Calculated properties

Zr₃GeO₈ [#121] | DFT-r2SCAN (remark: doubtful: two programs disagree under PBEsol) | lattice thermal conductivity κ⊥ (normal to c) at 300 K: 4.835 W/m·K
Se [#148] | r2SCAN+D3(BJ) (remark: doubtful) | lattice thermal conductivity κ⊥ (normal to c) at 300 K: 1.189 W/m·K | c-axis lattice thermal conductivity at 300 K: 0.456 W/m·K [measured: Se (P3121): thermal conductivity 1.3 W/(m K) (in the basal plane, 300 K, compiled reference value); Se (gray, P3121): thermal conductivity 4.52 W/(m K) (along c, 300 K)]
ordered InP₀.₇₅As₀.₂₅ [#160] | DFT-r2SCAN (remark: doubtful) | lattice thermal conductivity κ⊥ (normal to c) at 300 K: 33.38 W/m·K
AgCuGa₂Se₄ [#121] | DFT-PBEsol (remark: doubtful) | lattice thermal conductivity κ⊥ (normal to c) at 300 K: 3.166 W/m·K
rhombohedral perovskite LaAlO₃, +0.8% biaxial strain parallel to (10-10) | DFT-PBEsol (remark: doubtful: a label or description may not fit the structure that was computed) | lattice thermal conductivity κ⊥ (normal to c) at 300 K: 8.329 W/m·K | c-axis lattice thermal conductivity at 300 K: 7.925 W/m·K [measured: unstrained LaAlO3 (R-3c): thermal conductivity 0.32 W/(cm K) (single crystal, substrate at superconducting YBCO bolometer operating temperature)]
Cu₂TlAlS₄ [#121] | DFT-r2SCAN (remark: doubtful: two programs disagree under PBEsol) | lattice thermal conductivity κ⊥ (normal to c) at 300 K: 6.066 W/m·K
Al₂WO₆ [#162], at 10 gigapascals | DFT-r2SCAN (remark: doubtful) | lattice thermal conductivity κ⊥ (normal to c) at 300 K: 32.31 W/m·K | mean κ_lat of the monoisotopic crystal at T = 300 K: 34.72 W/m·K
wurtzite ZnS | DFT-r2SCAN (remark: doubtful: two programs disagree under PBEsol) | lattice thermal conductivity κ⊥ (normal to c) at 300 K: 37.01 W/m·K [measured: ZnS (wurtzite, P63mc): thermal conductivity 27 W/(m K) (in the basal plane)]
AgInTe₂ [#115] | DFT-r2SCAN (remark: doubtful: two programs disagree under PBEsol) | lattice thermal conductivity κ⊥ (normal to c) at 300 K: 2.529 W/m·K [measured: AgInTe2 (I-42d): thermal conductivity 1.57 W/(m K) (polycrystal, 295 K, less the electrons' part, laser flash)]
ScAuO₂ [#166] | DFT-PBEsol (remark: doubtful: two programs disagree under PBEsol) | lattice thermal conductivity κ⊥ (normal to c) at 300 K: 9.674 W/m·K | c-axis lattice thermal conductivity at 300 K: 12.44 W/m·K
HfSn₃S₆Se₂ [#166] | DFT-PBEsol (remark: doubtful: two programs disagree under PBEsol) | lattice thermal conductivity κ⊥ (normal to c) at 300 K: 2.175 W/m·K
ordered Si₀.₁₂₅Ge₀.₈₇₅ [#146] | DFT-r2SCAN (remark: doubtful; metallic, and in good metals electrons carry most of the heat; the lattice part leaves out scattering by electrons, so may be too high) | lattice thermal conductivity κ⊥ (normal to c) at 300 K: 12.87 W/m·K
In₅Ga₂P₃Sb₄ [#160] | DFT-PBEsol (remark: doubtful; metallic, and in good metals electrons carry most of the heat; the lattice part leaves out scattering by electrons, so may be too high) | lattice thermal conductivity κ⊥ (normal to c) at 300 K: 4.265 W/m·K
KPbSb [#186] | DFT-r2SCAN (remark: doubtful) | lattice thermal conductivity κ⊥ (normal to c) at 300 K: 1.600 W/m·K
LiO [#187], at 12 gigapascals | DFT-r2SCAN | lattice thermal conductivity κ⊥ (normal to c) at 300 K: 17.75 W/m·K
AgAl₃As₂Te₂ [#115] | DFT-r2SCAN (remark: doubtful: two programs disagree under PBEsol) | lattice thermal conductivity κ⊥ (normal to c) at 300 K: 4.183 W/m·K
CuPN₂ [#122] | DFT-PBEsol (remark: doubtful) | lattice thermal conductivity κ⊥ (normal to c) at 300 K: 12.39 W/m·K
ordered CdSe₀.₅S₀.₅ [#115], 1:1 superlattice | DFT-PBEsol | lattice thermal conductivity κ⊥ (normal to c) at 300 K: 9.852 W/m·K | c-axis lattice thermal conductivity at 300 K: 9.501 W/m·K
Cd5HgTe6 [P31m] | DFT-r2SCAN (remark: doubtful) | lattice thermal conductivity κ⊥ (normal to c) at 300 K: 1.790 W/m·K
r-BN | r2SCAN+rVV10 (remark: doubtful: two programs disagree under rev-vdW-DF2) | lattice thermal conductivity κ⊥ (normal to c) at 300 K: 385.5 W/m·K | c-axis lattice thermal conductivity at 300 K: 9.393 W/m·K [measured: BN (hexagonal (α-BN), P63/mmc): thermal conductivity 2.9 W/(m K) (along c); BN (phase not stated): thermal conductivity 390 W/(m K) (in the basal plane, 300 K, pyrolytic, parallel to layers, 95.6% dense)]
MgHgTe2 [P-4m2] | DFT-r2SCAN | lattice thermal conductivity κ⊥ (normal to c) at 300 K: 1.723 W/m·K | c-axis lattice thermal conductivity at 300 K: 1.289 W/m·K
MgAg₂SnSe₄ [#82] | DFT-r2SCAN (remark: doubtful) | lattice thermal conductivity κ⊥ (normal to c) at 300 K: 0.697 W/m·K
ordered Zn₀.₂₅Cd₀.₇₅Te [#121] | DFT-PBEsol (remark: doubtful) | lattice thermal conductivity κ⊥ (normal to c) at 300 K: 5.076 W/m·K
AlTe [#160], at 8 gigapascals | rev-vdW-DF2 (remark: doubtful: two programs disagree under rev-vdW-DF2) | lattice thermal conductivity κ⊥ (normal to c) at 300 K: 8.211 W/m·K